Computed values

Within TPSS, SnGe5 [P3m1] (at a pressure of 6 GPa) is found to have a volume per atom of 23.6 Å³ per atom. Within r2SCAN meta-GGA, SnMg3O4 [Cm] (cell parameters taken from Mg3ZnO4) is found to have a calculated energy band gap of 1.66 eV. Within r2SCAN meta-GGA, Pb2MgS2Se [P3m1] is found to have a calculated Eg (direct) of 1.031 eV. Within r2SCAN meta-GGA, NbTaAl10 [P312] (remark: doubtful) is found to have a density of electronic states g(E) within roughly 0.4 eV on either side of the Fermi level of 0.455 states/eV per atom. Within PET-MAD-S 1.6 (machine-learned potential), ordered AlW0.5Mo0.5 [C2/m] (-1% biaxial strain parallel to (001)) is found to have a volume per atom of 14.9 Å³ per atom. Within PBE+D3(BJ), ordered W0.5Mo0.5S2 [P-6m2] (+2.25% biaxial strain parallel to (0001)) is found to have a volume per atom of 18.0 Å³ per atom. Within DFT (PBEsol), ε-TiH2 [I4/mmm] (-0.5% biaxial strain in the (110) plane) is found to have a min. optical phonon freq. at Γ (imag. as negative) of 1144 cm^-1. SnGe2Te3 [P1] (P1 order with 50% unlike pairs) was studied in PET-OMat-S (machine-learned potential), where its ΔEf equals -0.16 eV per atom. Cs2CuCoF6 [Fm-3m] was studied in DFT (PBEsol), where its net magnetization equals 0.27 μ_B/atom. Within r2SCAN meta-GGA, 51R-SiC [R3m] (+1.5% biaxial strain in the (0001) plane) is found to have a mh* (harmonic average over directions) of 0.505 m_e, a strain-induced change in total energy of 8.654 meV per atom and an average in-plane stress (tensile positive) of 8.794 GPa. Experiment gives unstrained SiC (phase not stated) a hole mass of 1 m_e (mean value). Ga5P2As2Sb [I-4m2] was studied in r²SCAN+rVV10 (remark: doubtful: it includes the strain energy of another functional's geometry), where its ΔEf equals -0.38 eV per atom. Ge2N2O [Cmc21] was studied in DFT (PBEsol), where its volume per atom equals 13.8 Å³ per atom. Measurements on Ge2N2O (Cmc21) find a volume of 13.68 Å³/atom (diffraction). Within DFT (PBE), Si2GeO6 [C222] ((001) plane strained biaxially by -2.4%, remaining dimensions unchanged) is found to have a mean nearest-neighbour distance of 1.622 Å, a min. Ge–1NN distance of 1.728 Å and a longest Ge–neighbour distance in the first coordination sphere of 1.728 Å. ordered GaAs0.5Sb0.5 [R3m] (cell parameters taken from In2AsSb) was studied in DFT (PBE) (remark: doubtful), where its density of electronic states g(E) within roughly 0.2 eV on either side of the Fermi level equals 0.093 states/eV per atom. Al2YLaO6 [R32] was studied in WC, where its average electron effective mass equals 1.25 m_e. GeHfO4 [F-43m] was studied in MACE-MPA-0 (machine-learned potential), where its volume per atom equals 25.6 Å³ per atom. When GeHfO4 (I41/a) is measured, the volume is 10.34 Å³/atom (diffraction).